DFT results

Experiment gives Ir (Fm-3m) a C44 of 256 GPa (single crystal, 300 K).
Task: estimate the DFT (PBE) result for fcc Ir.
Answer: elastic stiffness coefficient c44 260.3 GPa

Q: What does SevenNet-l3i5 (machine-learned potential) give for ZrWN2 [P-3m1]?
A: The elastic stiffness coefficient c44 is 102.9 GPa.

Task: estimate the DFT (PBEsol) result for D022 Al3Mo.
Answer: elastic stiffness coefficient c44 96.89 GPa

Task: estimate the SevenNet-0 (machine-learned potential) result for tetragonal CuMg4S5 [I4/mmm, #139].
Answer: elastic stiffness coefficient c44 34.56 GPa, VRH Poisson's ratio 0.292, polycrystalline longitudinal elastic wave velocity vl 6.060 km s⁻¹, aggregate shear-wave velocity VS 3.283 km s⁻¹ and Debye temperature from elastic constants 422.3 K

Q: What does DFT (PBE) give for cubic PtSi [Pm-3m, #221] (on the lattice of CoSi)?
A: The elastic stiffness coefficient c44 is 236.5 GPa and the VRH Poisson's ratio is 0.447.

Q: What does PET-OMat-S (machine-learned potential) give for trigonal Ni2Co4Fe3Ge3 [P-3m1, #164]?
A: The elastic stiffness coefficient c44 is 26.95 GPa, the VRH Poisson's ratio is 0.420, the polycrystalline longitudinal elastic wave velocity vl is 4.760 km s⁻¹, the aggregate shear-wave velocity VS is 1.769 km s⁻¹ and the Debye temperature from elastic constants is 262.3 K.

Task: estimate the PET-OMat-S (machine-learned potential) result for rhombohedral MnCuSeTe [R3m, #160] (remark: not the ground state).
Answer: elastic stiffness coefficient c44 22.25 GPa, VRH Poisson's ratio 0.329, polycrystalline longitudinal elastic wave velocity vl 3.808 km s⁻¹, aggregate shear-wave velocity VS 1.923 km s⁻¹ and Debye temperature from elastic constants 236.4 K

In experiments on AlRu (Pm-3m), the melting point is 2306 K and the Poisson's ratio is 0.28 (polycrystal, experimental column of Table 8).
Task: estimate the r2SCAN meta-GGA result for CsCl-type AlRu.
Answer: elastic stiffness coefficient c44 136.7 GPa, melting temperature 2623 K, VRH Poisson's ratio 0.275, polycrystalline longitudinal elastic wave velocity vl 6.903 km s⁻¹, aggregate shear-wave velocity VS 3.845 km s⁻¹ and Debye temperature from elastic constants 538.6 K

Q: What does PET-OMat-S (machine-learned potential) give for rhombohedral VCoSi4 [R-3m, #166]?
A: The elastic stiffness coefficient c44 is 114.8 GPa, the VRH Poisson's ratio is 0.301, the polycrystalline longitudinal elastic wave velocity vl is 7.201 km s⁻¹, the aggregate shear-wave velocity VS is 3.840 km s⁻¹ and the Debye temperature from elastic constants is 530.4 K.

Task: estimate the PET-OMAD-S (machine-learned potential) result for trigonal Hf2Si4C3Ge3 [P3m1, #156].
Answer: elastic stiffness coefficient c44 32.22 GPa, VRH Poisson's ratio 0.371, polycrystalline longitudinal elastic wave velocity vl 5.067 km s⁻¹, aggregate shear-wave velocity VS 2.292 km s⁻¹ and Debye temperature from elastic constants 298.0 K

Q: What does PET-OMat-S (machine-learned potential) give for tetragonal Ru4MoTaTi2 [P4/mmm, #123]?
A: The elastic stiffness coefficient c44 is 78.95 GPa, the VRH Poisson's ratio is 0.388, the polycrystalline longitudinal elastic wave velocity vl is 5.227 km s⁻¹, the aggregate shear-wave velocity VS is 2.236 km s⁻¹ and the Debye temperature from elastic constants is 304.5 K.

Task: estimate the DFT (PBEsol) result for trigonal ordered In0.75Ga0.25N [P3m1, #156].
Answer: elastic stiffness coefficient c44 51.30 GPa, VRH Poisson's ratio 0.318, Vickers hardness predicted by an empirical model 9.001 GPa, polycrystalline longitudinal elastic wave velocity vl 5.746 km s⁻¹, aggregate shear-wave velocity VS 2.971 km s⁻¹ and Debye temperature from elastic constants 406.5 K

Task: estimate the MACE-MPA-0 (machine-learned potential) result for Cu2GaInO4 [P-3m1].
Answer: elastic stiffness coefficient c44 27.30 GPa

Q: What does SevenNet-0 (machine-learned potential) give for tetragonal AlY4N5 [I4/mmm, #139]?
A: The elastic stiffness coefficient c44 is 94.83 GPa, the VRH Poisson's ratio is 0.254, the polycrystalline longitudinal elastic wave velocity vl is 7.255 km s⁻¹, the aggregate shear-wave velocity VS is 4.164 km s⁻¹ and the Debye temperature from elastic constants is 574.4 K.

Task: estimate the PET-OMat-S (machine-learned potential) result for hexagonal ordered MnSn0.5Si0.5 [P-6m2, #187].
Answer: elastic stiffness coefficient c44 64.57 GPa

In the lab, NbAs (I41md) shows a Debye temperature of 450 K (Weyl semimetal phase, single crystal, calorimetric, thermal relaxation calorimetry).
Q: What does r2SCAN meta-GGA give for NbAs [I41md] (remark: doubtful)?
A: The elastic stiffness coefficient c44 is 80.48 GPa, the VRH Poisson's ratio is 0.274, the polycrystalline longitudinal elastic wave velocity vl is 6.090 km s⁻¹, the aggregate shear-wave velocity VS is 3.400 km s⁻¹ and the Debye temperature from elastic constants is 433.3 K.

Experiment gives NbN (hexagonal epsilon-NbN, P63/mmc) a Poisson's ratio of 0.272 (ceramic, 300 K, ultrasonic interferometry), a longitudinal speed of sound of 8.77 km/s (ceramic, 300 K, ultrasonic interferometry) and a transverse speed of sound of 4.91 km/s (ceramic, 300 K, ultrasonic interferometry). Experiment gives NbN (phase not stated) a Debye temperature of 309 K.
Task: estimate the PET-MAD-S 1.6 (machine-learned potential) result for delta′-NbN [P63/mmc, #194] (started as P63/mmc).
Answer: elastic stiffness coefficient c44 172.2 GPa, VRH Poisson's ratio 0.198, polycrystalline longitudinal elastic wave velocity vl 7.603 km s⁻¹, aggregate shear-wave velocity VS 4.665 km s⁻¹ and Debye temperature from elastic constants 695.2 K

Q: What does AM05+U give for Ag3NbS4 [P-43m]?
A: The elastic stiffness coefficient c44 is 10.18 GPa, the VRH Poisson's ratio is 0.273, the polycrystalline longitudinal elastic wave velocity vl is 3.367 km s⁻¹, the aggregate shear-wave velocity VS is 1.881 km s⁻¹ and the Debye temperature from elastic constants is 209.2 K.

Task: estimate the SevenNet-l3i5 (machine-learned potential) result for tetragonal ordered Hf0.2Zr0.8O2 [I4/m, #87].
Answer: elastic stiffness coefficient c44 61.09 GPa

Task: estimate the SevenNet-0 (machine-learned potential) result for rhombohedral ordered Mg0.4Zn0.6O [R3m, #160].
Answer: elastic stiffness coefficient c44 34.97 GPa, VRH Poisson's ratio 0.350, polycrystalline longitudinal elastic wave velocity vl 6.361 km s⁻¹, aggregate shear-wave velocity VS 3.052 km s⁻¹ and Debye temperature from elastic constants 441.8 K

Experiment gives Nb (Im-3m) a C44 of 28.4 GPa (single crystal, 298 K), a Poisson's ratio of 0.39 (bcc), a longitudinal speed of sound of 5068 m/s, or 5.068 km/s (293 K), a transverse speed of sound of 2.11 km/s (ultrasonic) and a Debye temperature of 276 K (calorimetric, low-temperature limit).
Task: estimate the DFT (PBE) result for body-centered cubic Nb.
Answer: elastic stiffness coefficient c44 19.82 GPa, VRH Poisson's ratio 0.414, polycrystalline longitudinal elastic wave velocity vl 5.009 km s⁻¹, aggregate shear-wave velocity VS 1.922 km s⁻¹ and Debye temperature from elastic constants 247.3 K

Task: estimate the PET-OMat-S+D3(BJ) (machine-learned potential) result for tetragonal SnMg2SiN4 [I-4, #82].
Answer: elastic stiffness coefficient c44 120.3 GPa

In the lab, TiO2 (phase not stated) shows a transverse speed of sound of 5.13 km/s (298 K). In the lab, TiO2 (rutile, P42/mnm) shows a Poisson's ratio of 0.27 (ceramic, fully dense), a longitudinal speed of sound of 9.21 km/s and a Debye temperature of 726 K (derived from elastic constants).
Q: What does rigid-ion Morse (force field) give for TiO2 [P3221]?
A: The elastic stiffness coefficient c44 is 11.73 GPa, the VRH Poisson's ratio is 0.406, the polycrystalline longitudinal elastic wave velocity vl is 7.007 km s⁻¹, the aggregate shear-wave velocity VS is 2.783 km s⁻¹ and the Debye temperature from elastic constants is 350.7 K.

Q: What does PET-OMat-S (machine-learned potential) give for PdNi3Si2 [P-3m1]?
A: The elastic stiffness coefficient c44 is 59.51 GPa.